Simulation summary

[GFN1-xTB (tight binding)] rhombohedral ordered Ge₀.₅Si₂.₅N₄ (R-3m, rhombohedral): electron effective mass m* = 0.38 mₑ
[GGA-PBEsol] trigonal ordered Sn₀.₂₅Si₀.₇₅C (P3m1, trigonal): arithmetic mean of the Voigt and Reuss shear moduli = 144.9 GPa, VRH-averaged elastic modulus E = 347.7 GPa, elastic stiffness coefficient c11 = 402.4 GPa, elastic stiffness coefficient c12 = 102.9 GPa, elastic stiffness coefficient c13 = 64.02 GPa
[PBE+D3(BJ)] orthorhombic ZnSnO₂ (Pmm2, orthorhombic): electron effective mass m* = 0.64 mₑ
[r²SCAN] trigonal In₅AlP₄As₂ (P3m1, trigonal), (0001) biaxial strain, ε = -2%: a = 4.080 angstrom, unit-cell edge length c = 20.75 angstrom, volumetric mass density = 4.857 g/cm3, mean nearest-neighbour (NN) spacing = 2.501 angstrom, shortest bond length from Al to its first coordination sphere = 2.368 angstrom, longest center-to-vertex distance in the Al coordination polyhedron = 2.483 angstrom
[r²SCAN] W2MoO9 (Cmmm) (remark: doubtful): harmonic average of the effective mass of holes over crystal directions = 1.843 mₑ
[r²SCAN] trigonal TaVC (P-3m1, trigonal): mean density of states in a window of roughly ±0.2 eV centred on E_F = 0.333 states/eV per atom
[GGA-PBEsol] ScInO3 (R32), +1% uniaxial strain along [1-100], other dimensions held: calculated direct band gap = 3.028 eV
[AM05] Mo (Fm-3m): mean atomic volume = 15.5 Å³ per atom; vs experimental value: Mo (Im-3m): volume = 15.58 Å³/atom (diffraction)
[r²SCAN] tetragonal Fe₅Co₃Mn₂ (P4/mmm, tetragonal): net magnetization = 2.05 Bohr magnetons per atom
[HSE06@PBE] GaSbSe2Te, sheet, +1.5% biaxial strain in its plane: calculated VBM–CBM gap = 0.52 eV
[PW91] cubic NbMoCo₄ (F-43m, cubic), +2% [111] uniaxial strain: calculated VBM–CBM gap = 0.00 eV
[GGA-PBEsol] hexagonal KSnAs (P6₃mc, hexagonal): elastic stiffness coefficient c33 = 39.51 GPa, elastic stiffness coefficient c44 = 15.74 GPa, Poisson's ratio (Voigt–Reuss–Hill average) = 0.245, longitudinal sound speed in the polycrystalline material = 3.460 km s⁻¹, polycrystalline transverse sound velocity = 2.010 km s⁻¹, θ_D from elastic constants = 211.4 K
[PET-OMat-S (machine-learned potential)] VTaGe4 (Pmc21): arithmetic mean of the Voigt and Reuss shear moduli = 81.66 GPa, VRH-averaged elastic modulus E = 204.5 GPa, Poisson's ratio (Voigt–Reuss–Hill average) = 0.252, longitudinal sound speed in the polycrystalline material = 5.287 km s⁻¹, polycrystalline transverse sound velocity = 3.044 km s⁻¹, θ_D from elastic constants = 396.1 K
[AM05] orthorhombic FePtNi₂ (Pmmm, orthorhombic), (001) biaxial strain, ε = +1.2%: mean density of states in a window of roughly ±0.2 eV centred on E_F = 1.103 states/eV per atom, mean carrier speed at the Fermi energy = 2.606 10⁵ m/s, spin polarisation near the Fermi level = -57.06 %, maximum spin magnetic moment on a single atom = 2.833 μB
[LDA] trigonal GaAl₂Sb₃ (P3m1, trigonal) (remark: without LO-TO splitting): top zone-centre optical mode = 331 1/cm
[PBE+D3(BJ)] IrCuAs2I2 (P21/c), at 4 GPa: a = 6.230 angstrom, lattice constant b = 6.244 angstrom, unit-cell edge length c = 6.292 angstrom, volumetric mass density = 8.947 g/cm3, mean nearest-neighbour (NN) spacing = 2.531 angstrom, shortest bond length from Ir to its first coordination sphere = 2.549 angstrom